Computed values

InTe-II, -2.4% biaxial strain in the (111) plane by HSE06 (remark: doubtful: the k-mesh, or the interpolation on it, may be too coarse; without LO-TO splitting) → highest phonon wavenumber at q = 0 (without LO–TO splitting) 86 cm⁻¹
B4AlPSb4 (R3m, no. 160) by PBEsol (remark: without LO-TO splitting) → highest phonon wavenumber at q = 0 (without LO–TO splitting) 715 cm⁻¹
Ge3Si5 (R3m, no. 160), +1.6% uniaxial strain along [0001] by HSE12s (remark: without LO-TO splitting) → highest phonon wavenumber at q = 0 (without LO–TO splitting) 505 cm⁻¹
K3SbS3 (R3m, no. 160) by PBEsol (remark: without LO-TO splitting) → highest phonon wavenumber at q = 0 (without LO–TO splitting) 332 cm⁻¹
ScNbO4 (Cmc2_1, no. 36), +0.8% biaxial strain in the (001) plane by HSE06 (remark: without LO-TO splitting) → highest phonon wavenumber at q = 0 (without LO–TO splitting) 977 cm⁻¹
W3Ir5 (Amm2, no. 38) by HSE06 (remark: without LO-TO splitting) → highest phonon wavenumber at q = 0 (without LO–TO splitting) 211 cm⁻¹
ZrTi2CuCd2 (I4/mmm, no. 139) by PBEsol (remark: without LO-TO splitting) → highest phonon wavenumber at q = 0 (without LO–TO splitting) 242 cm⁻¹
B2 TiCu by HSE06 (remark: doubtful: a missing or small moment may come from starting with too little spin, or none; without LO-TO splitting) → highest phonon wavenumber at q = 0 (without LO–TO splitting) 174 cm⁻¹
Y2Cu2GeSn (P-6m2, no. 187), on the lattice of La2Cu2GeSn by SevenNet-l3i5 (machine-learned potential) (remark: without LO-TO splitting) → highest phonon wavenumber at q = 0 (without LO–TO splitting) 190 cm⁻¹
Pt2Al3 (I4/mmm, no. 139) by PBEsol (remark: without LO-TO splitting) → highest phonon wavenumber at q = 0 (without LO–TO splitting) 421 cm⁻¹
Ca2PdAu (Fm-3m, no. 225), +1% biaxial strain in the (110) plane, other dimensions held by PBEsol (remark: without LO-TO splitting) → highest phonon wavenumber at q = 0 (without LO–TO splitting) 212 cm⁻¹
Be3Cd3Se2Te4 (P3m1, no. 156) by PET-MAD-S 1.6 (machine-learned potential) (remark: without LO-TO splitting) → highest phonon wavenumber at q = 0 (without LO–TO splitting) 513 cm⁻¹
zinc-blende ZnO, +3.38% shear strain between [001] and [110] by PBEsol (remark: without LO-TO splitting) → highest phonon wavenumber at q = 0 (without LO–TO splitting) 387 cm⁻¹ [measured: ZnO (P63mc): highest zone-centre phonon 552 cm⁻¹ (the silent B1 mode, at 10 K, by inelastic neutron scattering, on a single crystal)]
Ba2YAlO5 (Imma, no. 74) by r2SCAN (remark: without LO-TO splitting) → highest phonon wavenumber at q = 0 (without LO–TO splitting) 788 cm⁻¹
TaSi4C5 (P3m1) by HSE06 (remark: without LO-TO splitting) → highest phonon wavenumber at q = 0 (without LO–TO splitting) 904 cm⁻¹
Hf3CO2 (Immm, no. 71), -1% biaxial strain in the (001) plane by CHGNet 0.3.0 (machine-learned potential) (remark: without LO-TO splitting) → highest phonon wavenumber at q = 0 (without LO–TO splitting) 598 cm⁻¹
TaPd (P4/nmm), +0.8% uniaxial strain along [100] by HSE06 (remark: without LO-TO splitting) → highest phonon wavenumber at q = 0 (without LO–TO splitting) 203 cm⁻¹
ZnZrNi2 (P4/mmm, no. 123) by SevenNet-l3i5 (machine-learned potential) (remark: without LO-TO splitting) → highest phonon wavenumber at q = 0 (without LO–TO splitting) 206 cm⁻¹
Zn3SnS4 (I-42m) by r2SCAN (remark: without LO-TO splitting) → highest phonon wavenumber at q = 0 (without LO–TO splitting) 308 cm⁻¹
Au3Ag2In (P-6m2, no. 187) by PET-OMat-S (machine-learned potential) (remark: without LO-TO splitting) → highest phonon wavenumber at q = 0 (without LO–TO splitting) 156 cm⁻¹
PdRh2Ga3 (P4/mmm, no. 123) by HSE06 (remark: without LO-TO splitting) → highest phonon wavenumber at q = 0 (without LO–TO splitting) 236 cm⁻¹
AlNiCu (Imma, no. 74) by PET-OMat-S (machine-learned potential) (remark: without LO-TO splitting) → highest phonon wavenumber at q = 0 (without LO–TO splitting) 409 cm⁻¹
FrYSe2 (R-3m, no. 166) by PET-MAD-S 1.6+D3(BJ) (machine-learned potential) (remark: without LO-TO splitting) → highest phonon wavenumber at q = 0 (without LO–TO splitting) 193 cm⁻¹
FeB-type TiSi (Pnma), -0.5% biaxial strain in the (001) plane by r2SCAN (remark: without LO-TO splitting) → highest phonon wavenumber at q = 0 (without LO–TO splitting) 472 cm⁻¹